Task: estimate the r²SCAN+rVV10 result for CoAuO₂ [P6₃/mmc, No. 194].
Answer: atomic volume 10.8 Å3/atom

Task: estimate the r²SCAN+rVV10 result for Li₄SnSe₄ [Pnma, No. 62].
Answer: atomic volume 22.6 Å3/atom
As measured, it has a volume of 22.50 Å³/atom (173 K, diffraction).

Q: What does DFT (PBE) give for La₅Tl₂ [I4/mmm, No. 139]?
A: The atomic volume is 33.9 Å3/atom.

Q: What does r²SCAN+rVV10 give for Cs₂Sn₂O₃ [I4̄m2, No. 119]?
A: The atomic volume is 25.7 Å3/atom.
Measurements on Cs2Sn2O3 (Pnma) find a volume of 26.63 Å³/atom (diffraction).